NaAcN2H2 (Cm) by PBEsol ΔSCF, scaled to measurement => estimated energy of Ce³⁺'s lowest 4f-5d absorption 2.55 eV
Hf2Nb5Ga3Al20 (Cmmm) by DFT-r2SCAN => energy of formation -0.41 eV/atom
K3InAs2 (Ibam), (110) surface by r2SCAN+rVV10 => surface energy 0.40 J/m2
NiIrGe2 (Pmc21), (110) surface, no spin by r2SCAN+rVV10 => surface energy 1.78 J/m2